Computed values

Measurements on LiIrAl2 (Fm-3m) find a = 6.006 Å (diffraction). We ran DFT-PBE on the Li-Ir-Al compound LiIrAl₂ (space group Fm-3m, no. 225) and found that its density is 7.594 g/cm³, its mean distance to the nearest neighbour is 2.619 Å, its lattice constant a is 6.049 Å and its mean distance from the Al site to its 8 nearest neighbours is 2.619 Å.
When spinel GeNi₂O₄ (+1.6% (001) biaxial strain) is calculated with DFT-PBEsol, the density is 6.030 g/cm³, the mean distance to the nearest neighbour is 1.868 Å, the shortest distance from Ge to its first shell of neighbours is 1.805 Å, the longest distance from Ge to its first shell of neighbours is 1.805 Å and the strain normal to the (001) plane is -1.669 %.
We ran DFT-PBEsol on the Au-Hg compound Au₃Hg₂ (space group C2/m, no. 12) and found that its density is 17.84 g/cm³, its mean distance to the nearest neighbour is 2.896 Å, its lattice constant a is 9.200 Å, its lattice constant b is 4.159 Å, its lattice constant c is 6.592 Å and its β of the conventional cell is 132.9 °.
In experiments on In3Y (Pm-3m), a = 4.592 Å (experimental value quoted from Havinga et al. 1970). When AuCu3-type In₃Y is calculated with DFT (r2SCAN), the density is 7.310 g/cm³, the mean distance to the nearest neighbour is 3.265 Å, the lattice constant a is 4.617 Å and the mean distance from the Y site to its 12 nearest neighbours is 3.265 Å.
We ran DFT-PBEsol on Nb₂TiVO₈ (niobium titanium vanadium oxide) (space group Cmm2, no. 35) and found that its density is 5.216 g/cm³, its mean distance to the nearest neighbour is 1.970 Å, its lattice constant a is 6.640 Å, its lattice constant b is 6.645 Å, its lattice constant c is 5.954 Å and its mean distance from the Ti site to its 6 nearest neighbours is 1.978 Å.
In experiments on unstrained Al2Y (Fd-3m), the density is 3.933 g/cm³ (X-ray density). When C15 Al₂Y (-1% (001) biaxial strain) is calculated with DFT-PBE, the density is 3.951 g/cm³, the mean distance to the nearest neighbour is 2.916 Å, the shortest distance from Al to its first shell of neighbours is 2.756 Å, the longest distance from Al to its first shell of neighbours is 2.775 Å and the strain normal to the (001) plane is 0.400 %.
Measurements on Ta2O5 (rhombic) find a density of 8.2 g/cm³. We ran DFT-PBEsol on Ta₂O₅ (tantalum oxide) (space group Pbam, no. 55) and found that its density is 6.018 g/cm³, its mean distance to the nearest neighbour is 1.864 Å, its lattice constant a is 5.709 Å, its lattice constant b is 11.95 Å, its lattice constant c is 3.574 Å and its shortest distance from Ta to another atom is 1.821 Å.
When PbZnSe₂ (lead zinc selenide) (space group R-3m, no. 166) is calculated with DFT (r2SCAN), the density is 7.534 g/cm³, the mean distance to the nearest neighbour is 2.799 Å, the lattice constant a is 4.026 Å, the lattice constant c is 20.28 Å and the mean distance from the Zn site to its 6 nearest neighbours is 2.715 Å.
We ran DFT-PBE on HfGeSiO6 (space group P2) and found that its density is 3.770 g/cm³, its mean distance to the nearest neighbour is 1.705 Å, its lattice constant a is 5.359 Å, its lattice constant b is 6.138 Å, its lattice constant c is 5.652 Å and its β of the conventional cell is 117.3 °.
When TaGaB₄ (tantalum gallium boride) (space group Pmmm, no. 47) is calculated with DFT-PBE, the density is 8.707 g/cm³, the mean distance to the nearest neighbour is 2.008 Å, the lattice constant a is 3.071 Å, the lattice constant b is 3.331 Å, the lattice constant c is 5.480 Å and the mean distance from the Ga site to its 12 nearest neighbours is 2.456 Å.
In the lab, SrPbO3 (orthorhombic distorted perovskite, Pnma) shows a density of 7.79 g/cm³. We ran DFT-PBE on SrPbO₃ (strontium lead oxide) (space group Pm-3m, no. 221) and found that its density is 7.211 g/cm³, its mean distance to the nearest neighbour is 2.323 Å, its lattice constant a is 4.290 Å and its shortest distance from Pb to another atom is 2.145 Å.
We ran DFT-PBEsol on ordered Sn₀.₂₅Ge₀.₇₅Se (space group Cm, no. 8) and found that its density is 5.931 g/cm³, its mean distance to the nearest neighbour is 2.696 Å, its lattice constant a is 7.018 Å, its lattice constant b is 3.977 Å, its lattice constant c is 13.33 Å and its β of the conventional cell is 100.8 °.
We ran DFT-PBEsol on SiGa (space group I-4m2) and found that its density is 4.908 g/cm³, its lattice constant c is 2.692 Å and its mean distance from the Ga site to its 6 nearest neighbours is 2.610 Å.
When YGaAlN3 (space group Imm2) is calculated with DFT-PBE, the density is 5.630 g/cm³, the mean distance to the nearest neighbour is 2.101 Å, the lattice constant a is 3.104 Å, the lattice constant b is 4.635 Å, the lattice constant c is 9.336 Å and the mean distance from the Y site to its 6 nearest neighbours is 2.334 Å.
When KLaHf2O6 (space group P4/mmm) is calculated with DFT-PBEsol, the density is 7.717 g/cm³, the mean distance to the nearest neighbour is 2.197 Å, the lattice constant a is 4.064 Å, the lattice constant c is 8.221 Å and the mean distance from the Hf site to its 6 nearest neighbours is 2.053 Å.
We ran DFT-PBE on K₄MoPtF₁₂ (potassium molybdenum platinum fluoride) (space group R-3m, no. 166) and found that its density is 3.582 g/cm³, its mean distance to the nearest neighbour is 2.197 Å and its mean distance from the Mo site to its 6 nearest neighbours is 1.969 Å.